First-principles data

## GdGe₁₆PTe₃₀ (space group P1)
r²SCAN+rVV10 results
density: 5.44 g cm⁻³
energy above the convex hull of competing phases: 73 meV per atom
E_coh: 3.15 eV per atom

## 2H-MoSe2 (space group P63/mmc)
r2SCAN results
heat of formation: -0.75 eV per atom
experiment: formation enthalpy -234.2 kJ/mol (powder, 298.15 K, fluorine-combustion calorimetry)

## KSr₅Mn₆O₁₈ (space group P6₃/mcm)
r²SCAN+U results
elastic shear modulus: 76 GPa
modulus of elasticity: 192 GPa

## K₂MgGe (space group Cmcm), (310)-oriented surface
r2SCAN results
remark: perhaps lowered by a distortion
surface energy: 0.38 J/m^2

## Y12ScMg45 (space group R3m), interstitial H
r2SCAN results
H–host binding energy for a single guest atom: 0.85 eV
relaxation volume of one H interstitial: 0.2 Å^3
M_tot(host cell + one H atom) − M_tot(host cell): -0.06 μB

## B20 CoSi (space group P2₁3), dilute solid solution of antimony
r2SCAN results
enthalpy of solution of Sb: 2.02 eV
solution energy of Sb at the solubility limit: 2.21 eV
change in supercell volume due to one Sb atom: 9.6 Å^3
heat of solution at saturation minus that from the element: 0.19 eV

## Ca3In2Si3O12 (space group Ia-3d)
HSE06 results
calculated band gap Eg: 5.66 eV

## KSc₁₂S₁₆ (space group R3̄m)
r²SCAN+rVV10 results
net magnetization: 0.00 μB/atom